Simulation summary

According to HSE03, a neutral vacancy on the N sublattice in Mg2AlN2I (space group I-4m2) (30-atom cell) has a calculated maximum gap around the Fermi energy of 1.015 eV, a calculated energy separation between the highest filled and lowest empty states of 0.194 eV, a net μ_spin per cell of 0.999 μ_B and a maximum site-projected spin moment of 0.103 μ_B.

At the HSE06@PBE level, Ba2OI2 (space group Ibam) shows a calculated maximum gap around the Fermi energy of 4.321 eV and a calculated energy separation between the highest filled and lowest empty states of 4.321 eV.

At the MS2 level, a neutral vacancy on the Si sublattice (site 2 of 4) in GeSi2N4 (space group Pm) (28-atom cell) shows a calculated maximum gap around the Fermi energy of 1.762 eV and a calculated energy separation between the highest filled and lowest empty states of 0.101 eV.

At the DFT (r2SCAN) level, As replacing S (site 2 of 4) in ordered Mg0.25Zn0.75S (space group P3m1) (25% As) shows a calculated maximum gap around the Fermi energy of 1.015 eV and a calculated energy separation between the highest filled and lowest empty states of 0.000 eV. In the lab, Mg0.25Zn0.75S (alloy, P63mc) shows a band gap of 3.95 eV (film, 300 K, optical transmission).